Computed values

1. Sc2AlN3 in P-3m1, +2% uniaxial strain along [1-100]: HSE06 calculated band gap 1.4 eV
2. MgZn6Se7 in R3m, -0.8% biaxial strain in the (0001) plane: PBE+D3(BJ) calculated band gap 1.4 eV
3. kappa-Fe3AlC in Pm-3m, -0.75% biaxial strain in the (110) plane: r2SCAN calculated band gap 0.0 eV
4. SnTiS2Se2 in P3m1, +1% biaxial strain in the (0001) plane: r²SCAN+rVV10 calculated band gap 0.4 eV
5. CaPbS2 in R-3m: PBE calculated band gap 1.7 eV
6. Sr2TiNbO6 in P4/mmm, +0.8% biaxial strain in the (110) plane: PBEsol calculated band gap 0.0 eV
7. HfSnSe4, sheet, on the lattice of HfSnS4: r2SCAN calculated band gap 0.0 eV
8. Sr2LaRuO6 in R-3, +3% biaxial strain in the (11-20) plane: PBE0@PBE calculated band gap 3.0 eV
9. TaNbO5 in Pmm2, -1% biaxial strain in the (100) plane: HSE06@PBE calculated band gap 3.8 eV
10. ordered W0.75Mo0.25S0.5Se1.5 in P3m1, -1.2% uniaxial strain along [11-20]: HSE06@PBE calculated band gap 1.1 eV
11. In3AlO6 in R3, +1.8% shear strain between [1-100] and [0001]: PBEsol calculated band gap 1.4 eV
12. Sr2PdO3 in Immm, +2.4% biaxial strain in the (001) plane: HSE06@PBE calculated band gap 1.9 eV
13. hexagonal Na3Bi in P6_3/mmc: optB86b-vdW calculated band gap 0.0 eV [experimental value: Na3Bi (bilayer (two triple layers), (001) oriented, P63/mmc): band gap = 0.41 eV (few layers, film, 2 layers, 5 K, scanning tunnelling spectroscopy)]
14. Bi2FeAlO6 in R3, +2.4% uniaxial strain along [1-100], other dimensions held: HSE06 (remark: not the ground state; doubtful: the step to a band edge, which was taken from another method's bands, may not hold here) calculated band gap 3.1 eV
15. rutile (TiO2), -2.4% uniaxial strain along [001], other dimensions held: r2SCAN calculated band gap 2.3 eV [experimental value: unstrained TiO2 (rutile, P42/mnm): band gap = 3.05 eV (crystalline)]
16. ordered Hf0.5Zr0.5O2 in Cmmm, -3% biaxial strain in the (001) plane, other dimensions held: GLLB-SC calculated band gap 7.1 eV
17. BaAlS2F in P4/mmm: LDA calculated band gap 0.0 eV
18. ScVSi2 in Pmn2_1: AM05 calculated band gap 0.0 eV
19. SnGeS2Se2, sheet, +2% uniaxial strain along a shortest lattice vector, other dimensions held: MS2 calculated band gap 0.6 eV
20. ordered Sn0.25Ge0.75 in P3m1, +2.4% uniaxial strain along [0001], other dimensions held: HSEsol (remark: doubtful: the step to a band edge, which was taken from another method's bands, may not hold here) calculated band gap 0.0 eV
21. TaV3O8 in Cmmm, +1.6% biaxial strain in the (100) plane, other dimensions held: PBEsol calculated band gap 0.0 eV
22. ordered K0.5Li0.5TaO3 in R32: PBEsol calculated band gap 2.5 eV
23. Sr2H3NO6 in P-62m: HSE06 calculated band gap 4.7 eV
24. Pb2MgSSe2 in Immm, +3% biaxial strain in the (010) plane: PBEsol calculated band gap 0.6 eV